As measured, V (Im-3m) has a volume of 13.94 Å³/atom (diffraction). According to DFT (LDA), V [Im-3m] has a cell volume per atom of 12.5 Å^3/atom.
At the DFT-PBEsol level, LuTi2Ga4 [I4/mmm] (+1.2% uniaxial strain along [001]) shows a cell volume per atom of 16.9 Å^3/atom.
According to DFT-PBEsol, SrMgTi2SnO8 [Cm] has a cell volume per atom of 12.5 Å^3/atom.
At the hybrid DFT (HSE06) level, Pb2BiInS5 [Cmc21] shows a cell volume per atom of 25.7 Å^3/atom.
According to hybrid DFT (HSE06), RbHSe [P-1] has a cell volume per atom of 30.1 Å^3/atom.
According to WC, LiScSSe [P3m1] has a cell volume per atom of 20.7 Å^3/atom.
According to PET-OMat-S (machine-learned potential), Ni2Si3 [P63/mmc] has a cell volume per atom of 13.1 Å^3/atom.
According to PET-MAD-S 1.6 (machine-learned potential), CsRbLi4F6 [Cmmm] has a cell volume per atom of 12.8 Å^3/atom.
At the PET-OMat-S (machine-learned potential) level, LaHf2Ni [P4/mmm] shows a cell volume per atom of 21.5 Å^3/atom.
Experimentally, SrTa2O6 (Pnma) has a volume of 13.12 Å³/atom (diffraction). At the DFT (r2SCAN) level, SrTa2O6 [C2/m] shows a cell volume per atom of 14.7 Å^3/atom.
According to PET-MAD-S 1.6 (machine-learned potential), Ca6STeSe4 [C2/m] has a cell volume per atom of 26.7 Å^3/atom.
According to hybrid DFT (HSE06), AgAuAs2O4 [Pm] has a cell volume per atom of 15.8 Å^3/atom.
At the hybrid DFT (HSE06) level, NiAlSn [F-43m] shows a cell volume per atom of 17.0 Å^3/atom.
According to DFT (r2SCAN), Lu3InO4F4 [P1] has a cell volume per atom of 13.2 Å^3/atom.
At the r²SCAN50 level, Na6AgAuO2 [P-6m2] shows a cell volume per atom of 23.7 Å^3/atom.
According to hybrid DFT (HSE06), Ca2Al3SnGe4 [Cm] has a cell volume per atom of 22.8 Å^3/atom.
At the DFT (LDA) level, MgPt [P4/mmm] shows a cell volume per atom of 14.9 Å^3/atom.
At the r²SCAN+SOC level, W3S8O [Cmmm] shows a cell volume per atom of 26.3 Å^3/atom.
According to DFT-PBEsol, Ba2Ag3Ga [Pmm2] has a cell volume per atom of 27.8 Å^3/atom.
At the DFT (r2SCAN) level, Mn3HgTe4 [P1] (+1.5% uniaxial strain along [010]) shows a cell volume per atom of 32.6 Å^3/atom.
At the DFT-PBEsol level, KLi2SbSe2S2 [Fmm2] shows a cell volume per atom of 24.9 Å^3/atom.
According to N12, SrCa5O6 [C2/m] has a cell volume per atom of 14.0 Å^3/atom.
At the DFT-PBEsol level, Pb3WO6 [C2/m] shows a cell volume per atom of 15.2 Å^3/atom.
At the DFT (r2SCAN) level, Ag2Ga2SeSTe2 [C2] (+1% biaxial strain in the (001) plane) shows a cell volume per atom of 26.8 Å^3/atom.
According to DFT-PBEsol, VP2 [C2/m] has a cell volume per atom of 13.2 Å^3/atom.
According to PET-OMat-S (machine-learned potential), Heusler ZrNi2In [Fm-3m] has a cell volume per atom of 15.7 Å^3/atom.
At the optB88-vdW level, W5MoAl2 [P-4m2] shows a cell volume per atom of 15.6 Å^3/atom.
At the PET-MAD-S 1.6 (machine-learned potential) level, TiSiC2 [P-4m2] (-1% uniaxial strain along [110]) shows a cell volume per atom of 11.7 Å^3/atom.
At the BEEF-vdW level, Ir5LiAl4 [P4/mmm] shows a cell volume per atom of 13.5 Å^3/atom.
According to PET-OMAD-S (machine-learned potential), Ge7S3Se4 [R3m] has a cell volume per atom of 20.9 Å^3/atom.
According to DFT (LDA), K2CaH3F [Immm] (-0.5% biaxial strain in the (001) plane) has a cell volume per atom of 17.4 Å^3/atom.
At the DFT (r2SCAN) level, BeZn3S2Se2 [Cmm2] (-1% biaxial strain in the (001) plane) shows a cell volume per atom of 19.5 Å^3/atom.